At the HISS level, Ba2SeH2 in I4/mmm, tetragonal (remark: without LO-TO splitting) shows a highest phonon wavenumber at q = 0 (without LO–TO splitting) of 882 cm-1.

At the DFT (PBEsol) level, Cs2LiInF6 in P-3m1, trigonal (+0.75% shear deformation between [11-20] and [0001]) (remark: without LO-TO splitting) shows a highest phonon wavenumber at q = 0 (without LO–TO splitting) of 504 cm-1.

At the DFT (PBEsol) level, Mg4Cd2TeSe5 in P1, triclinic (uniaxial [001] strain of -2%) (remark: without LO-TO splitting) shows a highest phonon wavenumber at q = 0 (without LO–TO splitting) of 293 cm-1.

According to rigid-ion Morse (force field), CaSnO3 in R-3 (remark: without LO-TO splitting) has a highest phonon wavenumber at q = 0 (without LO–TO splitting) of 736 cm-1.

At the hybrid DFT (HSE06) level, MgCu2SiSeTe3 in Cm, monoclinic (biaxially strained by +1.5% in the (001) plane) (remark: without LO-TO splitting) shows a highest phonon wavenumber at q = 0 (without LO–TO splitting) of 380 cm-1.

At the optB88-vdW level, GeS2 in Pnnm, orthorhombic (remark: without LO-TO splitting) shows a highest phonon wavenumber at q = 0 (without LO–TO splitting) of 438 cm-1.

According to DFT (r2SCAN), CdSnZn2Te4 in I-4, tetragonal (+1.5% strain along [001], no Poisson relaxation) (remark: without LO-TO splitting) has a highest phonon wavenumber at q = 0 (without LO–TO splitting) of 166 cm-1.

At the DFT (PBEsol) level, ordered Mg0.25Cd0.5Hg0.25Se in Pmm2, orthorhombic (remark: without LO-TO splitting) shows a highest phonon wavenumber at q = 0 (without LO–TO splitting) of 280 cm-1.

At the DFT (PBEsol) level, In4Ga3P3As4 in R3m (+3% uniaxial strain along [0001], other dimensions held) (remark: without LO-TO splitting) shows a highest phonon wavenumber at q = 0 (without LO–TO splitting) of 334 cm-1.

At the rVV10 level, CuCN in R3m, rhombohedral (remark: without LO-TO splitting) shows a highest phonon wavenumber at q = 0 (without LO–TO splitting) of 2141 cm-1.

At the PET-MAD-S 1.6 (machine-learned potential) level, FrBa2F5 in I4/mmm, tetragonal (remark: without LO-TO splitting) shows a highest phonon wavenumber at q = 0 (without LO–TO splitting) of 300 cm-1.

According to rVV10, Ag2HfI6 in R-3, rhombohedral (remark: without LO-TO splitting) has a highest phonon wavenumber at q = 0 (without LO–TO splitting) of 135 cm-1.

At the DFT (r2SCAN) level, Mg4GaNbO8 in F-43m, cubic (remark: without LO-TO splitting) shows a highest phonon wavenumber at q = 0 (without LO–TO splitting) of 836 cm-1.

According to MACE-MPA-0 (machine-learned potential), ordered LiInTe0.5Se1.5 in C2, monoclinic (remark: without LO-TO splitting) has a highest phonon wavenumber at q = 0 (without LO–TO splitting) of 325 cm-1.

At the rVV10 level, TaSe2 in R-3m, rhombohedral (remark: without LO-TO splitting) shows a highest phonon wavenumber at q = 0 (without LO–TO splitting) of 251 cm-1.

According to DFT (r2SCAN), ordered In0.6Ga0.4As0.8Sb0.2 in R3m, rhombohedral (biaxially strained by -1% in the (0001) plane) (remark: without LO-TO splitting) has a highest phonon wavenumber at q = 0 (without LO–TO splitting) of 252 cm-1.

According to hybrid DFT (HSE06), tetragonal YC2 (remark: without LO-TO splitting) has a highest phonon wavenumber at q = 0 (without LO–TO splitting) of 1720 cm-1.

According to DFT (r2SCAN), monoclinic BaBiO3 in C2/m, monoclinic (remark: without LO-TO splitting) has a highest phonon wavenumber at q = 0 (without LO–TO splitting) of 515 cm-1. As measured, it has a highest zone-centre phonon of 570 cm⁻¹ (monoclinic distorted perovskite, Raman scattering).

According to hybrid DFT (HSE06), GdGaAl3 in I4mm, tetragonal (remark: without LO-TO splitting) has a highest phonon wavenumber at q = 0 (without LO–TO splitting) of 372 cm-1.

According to PET-MAD-S 1.6 (machine-learned potential), TiAl2 in Cmmm (-3% biaxial strain in the (100) plane) (remark: without LO-TO splitting) has a highest phonon wavenumber at q = 0 (without LO–TO splitting) of 384 cm-1.

According to DFT (r2SCAN), WPd2 in Immm, orthorhombic (remark: without LO-TO splitting) has a highest phonon wavenumber at q = 0 (without LO–TO splitting) of 223 cm-1.

At the DFT (PBEsol) level, FeNiP in P-62m, hexagonal (+1.8% shear deformation between [11-20] and [0001]) (remark: without LO-TO splitting) shows a highest phonon wavenumber at q = 0 (without LO–TO splitting) of 446 cm-1.

At the HSE12s level, CrSi2-type TaGe2 (15 GPa) (remark: without LO-TO splitting) shows a highest phonon wavenumber at q = 0 (without LO–TO splitting) of 288 cm-1.

According to BLYP+D3, Cd3Ga3Te2SeI3 in P31m, trigonal (remark: without LO-TO splitting) has a highest phonon wavenumber at q = 0 (without LO–TO splitting) of 256 cm-1.

According to DFT (PBEsol), Zr2Sn in I4/mmm (remark: without LO-TO splitting) has a highest phonon wavenumber at q = 0 (without LO–TO splitting) of 197 cm-1.

According to DFT (r2SCAN), KCd2AlS4 in I-42m (remark: without LO-TO splitting) has a highest phonon wavenumber at q = 0 (without LO–TO splitting) of 455 cm-1.

According to DFT (PBEsol), ordered GeSe1.5S0.5 in Fmm2, orthorhombic (remark: without LO-TO splitting) has a highest phonon wavenumber at q = 0 (without LO–TO splitting) of 339 cm-1.

At the DFT (PBEsol) level, MgTiCuZn in F-43m, cubic (biaxially strained by +1% in the (110) plane) (remark: without LO-TO splitting) shows a highest phonon wavenumber at q = 0 (without LO–TO splitting) of 292 cm-1.

At the DFT (r2SCAN) level, Zr2CuHg in P4/mmm (remark: without LO-TO splitting) shows a highest phonon wavenumber at q = 0 (without LO–TO splitting) of 162 cm-1.

At the MACE-MPA-0 (machine-learned potential) level, VWO5 in Amm2, orthorhombic (remark: without LO-TO splitting) shows a highest phonon wavenumber at q = 0 (without LO–TO splitting) of 805 cm-1.

According to rVV10, Pb2TiF8 in C2/m, monoclinic (remark: without LO-TO splitting) has a highest phonon wavenumber at q = 0 (without LO–TO splitting) of 587 cm-1.

According to DFT (PBEsol), LiSi2As3 in Imm2, orthorhombic (lattice parameters set to LiSi2P3 values) (remark: without LO-TO splitting) has a highest phonon wavenumber at q = 0 (without LO–TO splitting) of 517 cm-1.